Simulation summary

formula, space group, system, method, remark, result, expt.
CsPO3 (cesium metaphosphate), "Cmce, orthorhombic", -, r²SCAN, -, energy of formation -2.44 eV per atom, "CsPO3 (P21/c): formation enthalpy = -1241 kJ/mol, or -2.573 eV/atom (298.15 K, National Bureau of Standards evaluation)"
rhombohedral FeF3, R-3c, (11-20) surface, r2SCAN+U, -, surface energy 0.77 J/m², -
Cu2MnO4Sn, "C2/m, monoclinic", -, r2SCAN+U, -, net moment 0.00 μB per atom, -
Ca3MoO5, "Cc, monoclinic", -, HSE06, the magnetic order is undecided, net moment 0.22 μB per atom, -
In2MgN4Sr2, "P-6m2, hexagonal", -, r²SCAN, -, density 5.65 g/cm³; energy above competing phases 171 meV/atom; cohesive energy 3.71 eV/atom; states at Fermi level 0.01 per eV per atom, -
As3O12Rb3Y2, "C2/c, monoclinic", -, r²SCAN, -, shear modulus 37 GPa; Young's modulus 96 GPa, -
BMn5Si2, "I4/mcm, tetragonal", -, r²SCAN, -, volume 11.5 Å³ per atom, -
GaHf3N5, "Pm, monoclinic", -, r²SCAN, -, energy of formation -1.51 eV per atom, -
Zn3PtO5, Pbam, -, r²SCAN, -, volume 11.3 Å³ per atom, -
GeMgMn3Se2, "P4/nmm, tetragonal", -, r²SCAN, -, net moment 0.00 μB per atom, -
FLuO3Zr, "P21, monoclinic", -, AFQMC on the volume (against r2SCAN), -, correction by AFQMC to the volume 0.7 %, -
LuNbO3, "Ima2, orthorhombic", -, r²SCAN, -, volume 12.2 Å³ per atom, -
BiHgNa, "Pnma, orthorhombic", -, r2SCAN+rVV10, -, volume 28.6 Å³ per atom, -
Ti2O3 (titanium(III) oxide), "Cc, monoclinic", -, r2SCAN+U, -, largest atomic moment 0.68 μB; magnetisation 0.00 T; lead of parallel spins over the best other order -37.3 meV per magnetic atom, -
Th2C2Sb, C2/c, -, r²SCAN, -, shear modulus 44 GPa; Young's modulus 113 GPa, -
Mn5Mo3Zr4, "P-6m2, hexagonal", -, r²SCAN, -, density 7.44 g/cm³; energy above competing phases 13 meV/atom; cohesive energy 4.79 eV/atom; states at Fermi level 0.87 per eV per atom, -